Simulation summary

Task: estimate the DFT-r2SCAN result for Mn3Sc4In6Al11O36 (space group P321) (remark: the magnetic order is undecided).
Answer: maximum atomic magnetic moment μ_max 3.07 Bohr magnetons, magnetization 0.07 T and energy advantage of parallel spin alignment over the best alternative arrangement -178 meV per magnetic atom

Q: What does r2SCAN+rVV10 give for MnZn2P2 (manganese zinc phosphide) (space group P-4m2)?
A: The maximum atomic magnetic moment μ_max is 3.72 Bohr magnetons, the magnetization is 0.00 T and the energy advantage of parallel spin alignment over the best alternative arrangement is -334.2 meV per magnetic atom.

Q: What does r2SCAN+U give for RbFeO2 (rubidium iron oxide) (space group P4_2/mnm)?
A: The maximum atomic magnetic moment μ_max is 3.70 Bohr magnetons, the magnetization is 0.00 T and the energy advantage of parallel spin alignment over the best alternative arrangement is -306.3 meV per magnetic atom.
In experiments on RbFeO2 (Pbca), the ordered moment is 3.925 μB (for Fe, neutron powder diffraction).

Task: estimate the DFT-r2SCAN result for GeRu2O5 (space group P2_1).
Answer: maximum atomic magnetic moment μ_max 1.07 Bohr magnetons, magnetization 0.04 T, Fermi-level spin polarization magnitude 18 % and energy advantage of parallel spin alignment over the best alternative arrangement -80 meV per magnetic atom

Task: estimate the r2SCAN+U result for SrFe2O5 (strontium iron oxide) (space group C2/c).
Answer: maximum atomic magnetic moment μ_max 3.24 Bohr magnetons, magnetization 0.00 T and energy advantage of parallel spin alignment over the best alternative arrangement -16 meV per magnetic atom

Task: estimate the DFT-r2SCAN result for intermetallic LaVMn2 (space group R-3m).
Answer: maximum atomic magnetic moment μ_max 3.53 Bohr magnetons, magnetization 0.53 T and Fermi-level spin polarization magnitude 26 %

Task: estimate the DFT-HSE06 result for K4FeTe3 (potassium iron telluride) (space group P1) (remark: the magnetic order is undecided).
Answer: maximum atomic magnetic moment μ_max 3.49 Bohr magnetons, magnetization 0.08 T and energy advantage of parallel spin alignment over the best alternative arrangement -35 meV per magnetic atom

Q: What does DFT-r2SCAN give for TiNb2Fe6Sn3 (space group Immm)?
A: The maximum atomic magnetic moment μ_max is 2.14 Bohr magnetons, the magnetization is 0.00 T and the Fermi-level spin polarization magnitude is 0.00 %.

Task: estimate the DFT-HSE06 result for Fe3GaO6 (iron gallium oxide) (space group Pna2_1).
Answer: maximum atomic magnetic moment μ_max 3.93 Bohr magnetons, magnetization 0.00 T and energy advantage of parallel spin alignment over the best alternative arrangement -196 meV per magnetic atom

Task: estimate the DFT-r2SCAN result for GaMo3N5 (gallium molybdenum nitride) (space group Cm) (remark: the magnetic order is undecided).
Answer: maximum atomic magnetic moment μ_max 0.11 Bohr magnetons, magnetization 0.00 T and Fermi-level spin polarization magnitude 45 %

Q: What does DFT-r2SCAN give for Pu5AgHg2 (space group Pn-3m) (remark: the magnetic order is undecided)?
A: The maximum atomic magnetic moment μ_max is 5.72 Bohr magnetons, the magnetization is 0.00 T, the Fermi-level spin polarization magnitude is 0.00 % and the energy advantage of parallel spin alignment over the best alternative arrangement is -2 meV per magnetic atom.

Task: estimate the r2SCAN+rVV10 result for Mg3VN2Se2 (space group Pc) (remark: the magnetic order is undecided).
Answer: maximum atomic magnetic moment μ_max 1.42 Bohr magnetons and Fermi-level spin polarization magnitude 98 %